{"compound": "LaPt2B", "space_group": "P6222", "method": "DFT (r2SCAN)", "calculated band gap [eV]": 0.0}
{"compound": "MnFe₈", "space_group": "I4/mmm, No. 139", "system": "(001)-oriented surface", "method": "DFT (r2SCAN)", "surface energy [J/m²]": 2.3}
{"compound": "CuIn₅O₈", "space_group": "F-43m, No. 216", "method": "r²SCAN+rVV10", "energy of formation [eV per atom]": -1.6}
{"compound": "Cr₂B₃", "space_group": "Cmcm, No. 63", "lab value": "volume = 8.10 Å³/atom (diffraction)", "method": "DFT (PBEsol)", "volume [Å³ per atom]": 8}
{"compound": "Ag₄MnIr₃(SO₄)₈", "space_group": "P-1, No. 2", "method": "r²SCANh", "density [g/cm³]": 4.98}
{"compound": "NdMg₅Sb₄", "space_group": "P-3m1, No. 164", "method": "r²SCAN+rVV10", "volume [Å³ per atom]": 27}
{"compound": "ordered SnSe₀.₅S₀.₅", "space_group": "Pmn2₁, No. 31", "method": "r²SCAN+rVV10", "shear modulus [GPa]": 21, "Young's modulus [GPa]": 52}
{"compound": "Li₂SnTeO₆", "space_group": "Pnn2, No. 34", "method": "DD-RSH-CAM with spin-orbit coupling", "calculated excess of the least direct gap over the band gap by DD-RSH-CAM [eV]": 0.00}
{"compound": "MgHg₂CdS₄", "space_group": "I-42m, No. 121", "method": "HSEsol", "net moment [μB per atom]": 0.0}
{"compound": "Ni₄Cu₃Si", "space_group": "I4/mmm, No. 139", "method": "DFT (r2SCAN)", "root-mean-square Fermi velocity [10⁵ m/s]": 5.54, "plasma frequency along a [eV]": 4.79, "plasma frequency along b [eV]": 4.79, "plasma frequency along c [eV]": 6.43}
{"compound": "PuGa₃", "space_group": "P6₃/mmc, No. 194", "method": "DFT (r2SCAN)", "largest atomic moment [μB]": 5.00, "magnetisation [T]": 0.00, "size of the spin polarisation at Fermi level [%]": 0.00, "lead of parallel spins over the best other order [meV per magnetic atom]": -63}
{"compound": "AgAl₅", "space_group": "P-3m1, No. 164", "method": "DFT (r2SCAN)", "mean energy of a set of vacancies [eV]": 0.65}
{"compound": "Sc₅Ag₃", "space_group": "P4/mmm, No. 123", "method": "DFT (r2SCAN)", "shear modulus [GPa]": 35, "Young's modulus [GPa]": 91}
{"compound": "InTaS₂", "space_group": "P-6m2, No. 187", "method": "r²SCAN+rVV10", "remark": "with most of the surface rearranged", "elongation of the equilibrium shape": 1, "flatness of the equilibrium shape": 2.014, "share of the equilibrium shape on its main form of face [%]": 52, "mean surface energy of the equilibrium shape [J/m²]": 0.78, "formation energy of a 5 nm particle [eV per atom]": -0.884, "sphericity of the equilibrium shape": 0.87}
{"compound": "Pb₂WO₅", "space_group": "C2/m, No. 12", "method": "hybrid DFT (HSE06)", "energy of formation [eV per atom]": -1.7}
{"compound": "InS", "space_group": "Pnnm", "system": "V on In's site", "method": "the study of a defect (r²SCAN, against HSE06's band edges)", "defect's formation energy in mid-gap, under the growth that favours it [eV]": 1.71}